Calculated properties

Within vdW-DF-C09, monoclinic K2SnBr6 (ε_biax = -0.5% in the (001) plane) (remark: doubtful) is found to have a hole effective mass m_h* harmonically averaged over directions of 3.944 m_e. BaSrBi6 [P4/mmm] (-2% uniaxial strain along [100]) was studied in PBE, where its uniaxial tensile stress (negative in compression) equals -0.314 GPa. K2PbGeO4 [C2] was studied in LDA, where its effective mass of electrons equals 1.23 m_e. In3AlGa2N6 [P31m] was studied in PET-OMat-S (machine-learned potential), where its V/N equals 14 Å^3/atom. Within PBEsol, YScAlN3 [Imm2] is found to have a cell parameter a of 3.142 Å, a unit-cell parameter b of 4.630 Å, a c lattice constant of 9.442 Å, a mass per unit volume of 4.905 g/cm3 and a nearest-neighbor distance averaged over all atoms of 2.153 Å. Within optB88-vdW, B2 LaAg is found to have a D(E) averaged from about 0.2 eV below to about 0.2 eV above E_F of 1.234 states/eV per atom, an average Fermi velocity of 4.198 10⁵ m/s, a Voigt–Reuss–Hill shear modulus of 13.91 GPa, an E_Hill of 38.40 GPa, an elastic stiffness coefficient c11 of 62.27 GPa and an elastic stiffness coefficient c12 of 48.94 GPa. Measurements on it find a C11 of 60.3 GPa (270 K, elastic constant measurement) and a C12 of 43.2 GPa (270 K, elastic constant measurement). CuGaO2 [R-3m] (in the CuAlO2 lattice) was studied in PBEsol (remark: doubtful), where its hole effective mass m_h* harmonically averaged over directions equals 0.996 m_e. 4H-Au [P63/mmc] (+1.5% uniaxial strain along [0001]) was studied in PBEsol, where its average Fermi velocity equals 12.97 10⁵ m/s, its E(ε) − E(0) equals 1.016 meV/atom and its uniaxial tensile stress (negative in compression) equals 1.609 GPa. Within LDA, K2SnGeCl6 [Pm] (ε_biax = -1.5% in the (100) plane) is found to have an effective mass of electrons of 0.85 m_e. ZnIn2PbO6 [P-6m2] was studied in PBE, where its V/N equals 14 Å^3/atom. Within revPBE+D3(BJ), a sheet of CaCl2 is found to have a VBM depth below vacuum of 8.2 eV. Within PBE, BaPbZr2O6 [Amm2] (remark: doubtful) is found to have a hole effective mass m_h* harmonically averaged over directions of 1.684 m_e. HfVMo2 [P2/m] was studied in PBEsol, where its D(E) averaged from about 0.2 eV below to about 0.2 eV above E_F equals 1.114 states/eV per atom and its average Fermi velocity equals 3.916 10⁵ m/s. Within PBEsol, Sn3SiGe5C9 [P31m] (ε_biax = -2% in the (0001) plane) is found to have a V/N of 13 Å^3/atom. Within PBEsol, Cs2Pt3S2Se2 [Fmm2] is found to have a cell parameter a of 6.507 Å, a unit-cell parameter b of 11.09 Å, a c lattice constant of 13.71 Å, a mass per unit volume of 7.205 g/cm3, a nearest-neighbor distance averaged over all atoms of 2.677 Å and a min. Pt–1NN distance of 2.341 Å. AgNaBeF4 [P63] was studied in SevenNet-0 (machine-learned potential), where its minimum optical phonon frequency ω_min at the Γ point (imaginary modes negative) equals -81.93 cm⁻¹.